DFT results

Within DFT-PBEsol, MnCo2Ge (Fm-3m) is found to have a volume of 11.3 Å³ per atom.
trigonal Sb2GaP3 (P3m1) was studied in SevenNet-l3i5 (machine-learned potential), where its volume equals 27.9 Å³ per atom.
Within PET-OMAD-S (machine-learned potential), tetragonal Ga2In4Sb3As3 (P-4m2) (+1% uniaxial strain along [110]) is found to have a volume of 29.4 Å³ per atom.
tetragonal strontium magnesium tungstate was studied in DFT (r2SCAN), where its volume equals 12.4 Å³ per atom.
trigonal Cu4S3Se (P3m1) was studied in DFT-PBE, where its volume equals 18.6 Å³ per atom.
MgCdSe2 (R3m) was studied in RPBE, where its volume equals 30.0 Å³ per atom.
Within DFT-PBE, W2Mo (Fmmm) is found to have a volume of 16.0 Å³ per atom.
Within GFN1-xTB (tight binding), CuAu-ordered InGaP2 (P-4m2) (+0.75% uniaxial strain along [110]) is found to have a volume of 24.1 Å³ per atom.
Nb2RuIrO8 (Cmmm) was studied in SevenNet-0 (machine-learned potential), where its volume equals 11.6 Å³ per atom.
monoclinic Ti2Sc2Se7 (C2/m) was studied in MACE-MPA-0 (machine-learned potential), where its volume equals 28.3 Å³ per atom.
hexagonal Al2ZnGeO6 (P-6m2) was studied in r2SCAN+D3(BJ), where its volume equals 10.3 Å³ per atom.
When WP (Pnma) is measured, the volume is 14.39 Å³/atom (diffraction). hexagonal tungsten monophosphide (WP) (P-6m2) was studied in LAK, where its volume equals 14.6 Å³ per atom.
Within DFT (LDA), tetragonal InSc2YN4 (I-4m2) is found to have a volume of 12.1 Å³ per atom.
La5Co4HgGa15 (I4mm) was studied in DFT-PBE, where its volume equals 19.8 Å³ per atom.
When unstrained GaRhLi2 (F-43m) is measured, the volume is 13.72 Å³/atom (diffraction). cubic GaRhLi2 (F-43m) (+3% biaxial strain in the (001) plane) was studied in DFT-PBEsol, where its volume equals 13.2 Å³ per atom.
Within MACE-MPA-0 (machine-learned potential), orthorhombic VMnO4 (Cmcm) (remark: doubtful: it relaxed to a cell whose proportions differ from the given one's by over 8%) is found to have a volume of 12.9 Å³ per atom.
In experiments on MgO (Fm-3m), the volume is 9.34 Å³/atom (300 K, diffraction). Within DFT-PBE, periclase (magnesium monoxide) is found to have a volume of 9.8 Å³ per atom.
Within WC, ScInN2 (C2/c) is found to have a volume of 12.1 Å³ per atom.
Within EAM (force field), tetragonal Co2WMoTa4 (P4/mmm) is found to have a volume of 15.9 Å³ per atom.
Nb3WO8 (P2/m) was studied in DFT-PBE, where its volume equals 11.8 Å³ per atom.
Measurements on unstrained C (P63/mmc) find a volume of 8.82 Å³/atom (diffraction). graphite (carbon) (P63/mmc) (-2.4% biaxial strain in the (0001) plane) was studied in optB88-vdW, where its volume equals 8.2 Å³ per atom.
Sc3AlN4 (C2/m) (-2.4% biaxial strain in the (001) plane) was studied in DFT (LDA), where its volume equals 9.9 Å³ per atom.
As measured, unstrained LiH2N (I-4) has a volume of 8.15 Å³/atom (diffraction). alpha-LiH2N (I-4) (-3% biaxial strain in the (110) plane) was studied in PET-MAD-S 1.6 (machine-learned potential), where its volume equals 7.4 Å³ per atom.
cubic AlCoMnNb (F-43m) (-1% biaxial strain in the (001) plane) was studied in DFT (LDA), where its volume equals 12.3 Å³ per atom.
Experiment gives OsSi (P213) a volume of 13.22 Å³/atom (diffraction). Within DFT (r2SCAN), OsSi (Pm-3m) is found to have a volume of 12.7 Å³ per atom.
As measured, Sn (Fd-3m) has a volume of 34.19 Å³/atom (diffraction). gray tin (elemental tin) was studied in DFT-PBEsol, where its volume equals 35.0 Å³ per atom.
rhombohedral lutetium orthoaluminate (LuAlO3) (R3c) was studied in DFT-PBEsol, where its volume equals 9.9 Å³ per atom.
Within DFT-PBEsol, chalcopyrite SnCdSb2 is found to have a volume of 33.9 Å³ per atom.
Within Stillinger-Weber (force field), trigonal Hg4S3Se (P3m1) is found to have a volume of 25.8 Å³ per atom.
Within DFT-PBEsol, orthorhombic PbCd2BeSe4 (Pmm2) is found to have a volume of 26.4 Å³ per atom.
Within PET-OMat-S (machine-learned potential), hexagonal CuK5Se3 (P-62m) is found to have a volume of 36.4 Å³ per atom.
half-Heusler NbRuSb (F-43m) was studied in DFT (LDA), where its volume equals 19.0 Å³ per atom.